crystal, symmetry, case, measured, functional, remark, average volume per atom [Å³ per atom]
ordered Cd0.8Zn0.2Se0.2S0.8, "Cm, #8", -1.2% strain applied along the [010] axis, -, SevenNet-l3i5 (machine-learned potential), -, 25.4
NiSiSb, "Pbca, #61", -, -, PBE, -, 17.2
IrCo5, C2/m, +1.5% uniaxial strain along [100], -, SevenNet-0 (machine-learned potential), -, 11.5
TaWCo4, "P-6m2, #187", -, -, r2SCAN, -, 12.0
La2Bi, "I4/mmm, #139", -, -, MACE-MPA-0 (machine-learned potential), -, 34.4
CaCdO2, P4/mmm, +3.6% biaxial strain in the (001) plane, -, LAK, doubtful, 14.6
LiPbSi, P63/mmc, -, -, PBEsol, -, 20.7
Sn2WReS8, Pmm2, -, -, PBEsol, "doubtful: the cells may differ in a second way, such as a distortion that only some of them made, so their differences needn't come from the stated change", 19.9
AlGaO3, "R3c, #161", -, -, PET-OMAD-S (machine-learned potential), -, 9.1
Cu, Fm-3m, +0.8% uniaxial strain along [111], "unstrained Cu (Fm-3m): volume = 11.49 Å³/atom (180 K, diffraction)", CHGNet 0.3.0 (machine-learned potential), -, 11.9
ordered Ge1.5Si0.5C, "P3m1, #156", at p = 3 GPa, -, PBE, -, 14.9
InBr, "Pm-3m, #221", -, InBr (Cmcm): volume = 32.67 Å³/atom (diffraction), PBEsol, -, 29.7
MoSeS, "P-3m1, #164", -1.5% strain applied along the [11-20] axis, -, r2SCAN+D3(BJ), -, 18.9
PdNi3Ag2Sn2, "Pm, #6", -, -, PBEsol, -, 14.8
W2MoSi6, C2/m, +1.5% biaxial strain in the (001) plane, -, PBEsol, -, 13.7
SiC, "Cm, #8", -, SiC (R3m): volume = 10.35 Å³/atom (diffraction), PBEsol, -, 11.0